First-principles data

- tetragonal Al<sub>2</sub>AsSb in I-42d, #122: r2SCAN+rVV10 lattice thermal conductivity κ<sub>a</sub> at 300 K from r2SCAN BTE calculations 43.19 W/m·K, κ<sub>ph</sub>(300 K) parallel to b from the Peierls–Boltzmann equation at the r²SCAN level 43.19 W/m·K, κ<sub>L</sub> along c at 300 K (r2SCAN-BTE) 39.65 W/m·K, phonon mean free path at 50% cumulative lattice thermal conductivity at 300 K (BTE, r2SCAN) 410.8 nm, isotope-pure κ<sub>ph</sub> at T = 300 K, averaged over directions (BTE, r2SCAN) 42.90 W/m·K, fractional four-phonon contribution to the inverse lifetime of heat-carrying phonons at 300 K from Boltzmann transport theory at the r2SCAN level 15.0 %
- orthorhombic Se<sub>5</sub>Th<sub>2</sub> in Pbcn, #60: r2SCAN+rVV10 lattice thermal conductivity κ<sub>a</sub> at 300 K from r2SCAN BTE calculations 1.71 W/m·K, κ<sub>ph</sub>(300 K) parallel to b from the Peierls–Boltzmann equation at the r²SCAN level 1.35 W/m·K, κ<sub>L</sub> along c at 300 K (r2SCAN-BTE) 1.66 W/m·K, phonon mean free path at 50% cumulative lattice thermal conductivity at 300 K (BTE, r2SCAN) 20.8 nm, isotope-pure κ<sub>ph</sub> at T = 300 K, averaged over directions (BTE, r2SCAN) 1.60 W/m·K, fractional four-phonon contribution to the inverse lifetime of heat-carrying phonons at 300 K from Boltzmann transport theory at the r2SCAN level 5.8 %
- 4H-SZn: r²SCAN lattice thermal conductivity κ<sub>a</sub> at 300 K from r2SCAN BTE calculations 31.35 W/m·K, κ<sub>ph</sub>(300 K) parallel to b from the Peierls–Boltzmann equation at the r²SCAN level 31.35 W/m·K, κ<sub>L</sub> along c at 300 K (r2SCAN-BTE) 30.11 W/m·K, phonon mean free path at 50% cumulative lattice thermal conductivity at 300 K (BTE, r2SCAN) 330.7 nm, isotope-pure κ<sub>ph</sub> at T = 300 K, averaged over directions (BTE, r2SCAN) 33.55 W/m·K, fractional four-phonon contribution to the inverse lifetime of heat-carrying phonons at 300 K from Boltzmann transport theory at the r2SCAN level 18.0 %; vs measured: SZn (sphalerite, F-43m): thermal conductivity = 26.6 W/(m K) (single crystal, 273 K); SZn (wurtzite, P63mc): thermal conductivity = 27 W/(m K) (in the basal plane)
- monoclinic Al<sub>2</sub>Ga<sub>2</sub>GeO<sub>8</sub> in C2/m, #12: r²SCAN lattice thermal conductivity κ<sub>a</sub> at 300 K from r2SCAN BTE calculations 13.55 W/m·K, κ<sub>ph</sub>(300 K) parallel to b from the Peierls–Boltzmann equation at the r²SCAN level 35.21 W/m·K, κ<sub>L</sub> along c at 300 K (r2SCAN-BTE) 17.35 W/m·K, phonon mean free path at 50% cumulative lattice thermal conductivity at 300 K (BTE, r2SCAN) 78.8 nm, isotope-pure κ<sub>ph</sub> at T = 300 K, averaged over directions (BTE, r2SCAN) 22.77 W/m·K, fractional four-phonon contribution to the inverse lifetime of heat-carrying phonons at 300 K from Boltzmann transport theory at the r2SCAN level 2.8 %
- Be2Si2As3P in C2: r²SCAN lattice thermal conductivity κ<sub>a</sub> at 300 K from r2SCAN BTE calculations 89.31 W/m·K, κ<sub>ph</sub>(300 K) parallel to b from the Peierls–Boltzmann equation at the r²SCAN level 92.16 W/m·K, κ<sub>L</sub> along c at 300 K (r2SCAN-BTE) 88.34 W/m·K, phonon mean free path at 50% cumulative lattice thermal conductivity at 300 K (BTE, r2SCAN) 597.8 nm, isotope-pure κ<sub>ph</sub> at T = 300 K, averaged over directions (BTE, r2SCAN) 91.48 W/m·K, 4ph share of heat-carrying phonon scattering at T = 300 K in r2SCAN 7.33 %
- tetragonal Cd<sub>2</sub>Se<sub>4</sub>SrZn in I-4, #82: r2SCAN+rVV10 lattice thermal conductivity κ<sub>a</sub> at 300 K from r2SCAN BTE calculations 0.93 W/m·K, κ<sub>ph</sub>(300 K) parallel to b from the Peierls–Boltzmann equation at the r²SCAN level 0.93 W/m·K, κ<sub>L</sub> along c at 300 K (r2SCAN-BTE) 0.63 W/m·K, phonon mean free path at 50% cumulative lattice thermal conductivity at 300 K (BTE, r2SCAN) 4.5 nm, isotope-pure κ<sub>ph</sub> at T = 300 K, averaged over directions (BTE, r2SCAN) 0.83 W/m·K, fractional four-phonon contribution to the inverse lifetime of heat-carrying phonons at 300 K from Boltzmann transport theory at the r2SCAN level 18.8 %
- monoclinic Au<sub>2</sub>MgO<sub>4</sub>Pt in P2/m, #10: r²SCAN lattice thermal conductivity κ<sub>a</sub> at 300 K from r2SCAN BTE calculations 12.94 W/m·K, κ<sub>ph</sub>(300 K) parallel to b from the Peierls–Boltzmann equation at the r²SCAN level 31.89 W/m·K, κ<sub>L</sub> along c at 300 K (r2SCAN-BTE) 30.89 W/m·K, phonon mean free path at 50% cumulative lattice thermal conductivity at 300 K (BTE, r2SCAN) 84.8 nm, isotope-pure κ<sub>ph</sub> at T = 300 K, averaged over directions (BTE, r2SCAN) 26.16 W/m·K, fractional four-phonon contribution to the inverse lifetime of heat-carrying phonons at 300 K from Boltzmann transport theory at the r2SCAN level 14.3 %
- orthorhombic Cd<sub>3</sub>S<sub>2</sub>Se in Fdd2, #43: r2SCAN+rVV10 lattice thermal conductivity κ<sub>a</sub> at 300 K from r2SCAN BTE calculations 4.29 W/m·K, κ<sub>ph</sub>(300 K) parallel to b from the Peierls–Boltzmann equation at the r²SCAN level 4.08 W/m·K, κ<sub>L</sub> along c at 300 K (r2SCAN-BTE) 4.43 W/m·K, phonon mean free path at 50% cumulative lattice thermal conductivity at 300 K (BTE, r2SCAN) 120.2 nm, isotope-pure κ<sub>ph</sub> at T = 300 K, averaged over directions (BTE, r2SCAN) 4.32 W/m·K, fractional four-phonon contribution to the inverse lifetime of heat-carrying phonons at 300 K from Boltzmann transport theory at the r2SCAN level 32.1 %
- monoclinic K<sub>2</sub>Mo<sub>3</sub>O<sub>12</sub>Th in C2/c, #15: r²SCAN lattice thermal conductivity κ<sub>a</sub> at 300 K from r2SCAN BTE calculations 0.90 W/m·K, κ<sub>ph</sub>(300 K) parallel to b from the Peierls–Boltzmann equation at the r²SCAN level 0.75 W/m·K, κ<sub>L</sub> along c at 300 K (r2SCAN-BTE) 1.41 W/m·K, phonon mean free path at 50% cumulative lattice thermal conductivity at 300 K (BTE, r2SCAN) 7.2 nm, isotope-pure κ<sub>ph</sub> at T = 300 K, averaged over directions (BTE, r2SCAN) 0.99 W/m·K, fractional four-phonon contribution to the inverse lifetime of heat-carrying phonons at 300 K from Boltzmann transport theory at the r2SCAN level 17.8 %
- cubic CdMg<sub>3</sub>Se<sub>4</sub> in P-43m, #215: r2SCAN+rVV10 lattice thermal conductivity κ<sub>a</sub> at 300 K from r2SCAN BTE calculations 8.50 W/m·K, κ<sub>ph</sub>(300 K) parallel to b from the Peierls–Boltzmann equation at the r²SCAN level 8.50 W/m·K, κ<sub>L</sub> along c at 300 K (r2SCAN-BTE) 8.50 W/m·K, phonon mean free path at 50% cumulative lattice thermal conductivity at 300 K (BTE, r2SCAN) 92.7 nm, isotope-pure κ<sub>ph</sub> at T = 300 K, averaged over directions (BTE, r2SCAN) 8.86 W/m·K, fractional four-phonon contribution to the inverse lifetime of heat-carrying phonons at 300 K from Boltzmann transport theory at the r2SCAN level 17.0 %
- rhombohedral B<sub>2</sub>MgO<sub>6</sub>Ti in R-3, #148: r²SCAN lattice thermal conductivity κ<sub>a</sub> at 300 K from r2SCAN BTE calculations 14.84 W/m·K, κ<sub>ph</sub>(300 K) parallel to b from the Peierls–Boltzmann equation at the r²SCAN level 14.84 W/m·K, κ<sub>L</sub> along c at 300 K (r2SCAN-BTE) 10.00 W/m·K, phonon mean free path at 50% cumulative lattice thermal conductivity at 300 K (BTE, r2SCAN) 25.5 nm, isotope-pure κ<sub>ph</sub> at T = 300 K, averaged over directions (BTE, r2SCAN) 13.57 W/m·K, fractional four-phonon contribution to the inverse lifetime of heat-carrying phonons at 300 K from Boltzmann transport theory at the r2SCAN level 4.6 %
- tetragonal In<sub>2</sub>P<sub>4</sub>SnZn in I-42m, #121: r²SCAN lattice thermal conductivity κ<sub>a</sub> at 300 K from r2SCAN BTE calculations 38.14 W/m·K, κ<sub>ph</sub>(300 K) parallel to b from the Peierls–Boltzmann equation at the r²SCAN level 38.14 W/m·K, κ<sub>L</sub> along c at 300 K (r2SCAN-BTE) 38.65 W/m·K, phonon mean free path at 50% cumulative lattice thermal conductivity at 300 K (BTE, r2SCAN) 436.6 nm, isotope-pure κ<sub>ph</sub> at T = 300 K, averaged over directions (BTE, r2SCAN) 40.74 W/m·K, fractional four-phonon contribution to the inverse lifetime of heat-carrying phonons at 300 K from Boltzmann transport theory at the r2SCAN level 19.6 %
- orthorhombic AlGeO<sub>5</sub>Y in Pbam, #55: r²SCAN lattice thermal conductivity κ<sub>a</sub> at 300 K from r2SCAN BTE calculations 9.27 W/m·K, κ<sub>ph</sub>(300 K) parallel to b from the Peierls–Boltzmann equation at the r²SCAN level 11.20 W/m·K, κ<sub>L</sub> along c at 300 K (r2SCAN-BTE) 12.22 W/m·K, phonon mean free path at 50% cumulative lattice thermal conductivity at 300 K (BTE, r2SCAN) 68.5 nm, isotope-pure κ<sub>ph</sub> at T = 300 K, averaged over directions (BTE, r2SCAN) 11.03 W/m·K, fractional four-phonon contribution to the inverse lifetime of heat-carrying phonons at 300 K from Boltzmann transport theory at the r2SCAN level 2.8 %
- antiperovskite Ca<sub>3</sub>OSn: r²SCAN lattice thermal conductivity κ<sub>a</sub> at 300 K from r2SCAN BTE calculations 6.95 W/m·K, κ<sub>ph</sub>(300 K) parallel to b from the Peierls–Boltzmann equation at the r²SCAN level 6.95 W/m·K, κ<sub>L</sub> along c at 300 K (r2SCAN-BTE) 6.95 W/m·K, phonon mean free path at 50% cumulative lattice thermal conductivity at 300 K (BTE, r2SCAN) 13.2 nm, isotope-pure κ<sub>ph</sub> at T = 300 K, averaged over directions (BTE, r2SCAN) 7.13 W/m·K, fractional four-phonon contribution to the inverse lifetime of heat-carrying phonons at 300 K from Boltzmann transport theory at the r2SCAN level 10.4 %; vs measured: Ca3OSn (Pm-3m): thermal conductivity = 1.7 W/(m K) (polycrystal, doped, 290 K, four-contact measurement)
- monoclinic CrO<sub>7</sub>P<sub>2</sub> in P2<sub>1</sub>, #4: r²SCAN (remark: without scattering by spins) lattice thermal conductivity κ<sub>a</sub> at 300 K from r2SCAN BTE calculations 5.85 W/m·K, κ<sub>ph</sub>(300 K) parallel to b from the Peierls–Boltzmann equation at the r²SCAN level 3.22 W/m·K, κ<sub>L</sub> along c at 300 K (r2SCAN-BTE) 4.00 W/m·K, isotope-pure κ<sub>ph</sub> at T = 300 K, averaged over directions (BTE, r2SCAN) 4.17 W/m·K, largest principal value of the r2SCAN BTE lattice thermal conductivity tensor at 300 K 6.06 W/m·K
- tetragonal Cu<sub>6</sub>Fe<sub>2</sub>Ge<sub>3</sub>S<sub>12</sub>Zn in I-4, #82: r²SCAN (remark: without scattering by spins) lattice thermal conductivity κ<sub>a</sub> at 300 K from r2SCAN BTE calculations 7.25 W/m·K, κ<sub>ph</sub>(300 K) parallel to b from the Peierls–Boltzmann equation at the r²SCAN level 7.25 W/m·K, κ<sub>L</sub> along c at 300 K (r2SCAN-BTE) 6.90 W/m·K, isotope-pure κ<sub>ph</sub> at T = 300 K, averaged over directions (BTE, r2SCAN) 7.18 W/m·K, largest principal value of the r2SCAN BTE lattice thermal conductivity tensor at 300 K 7.25 W/m·K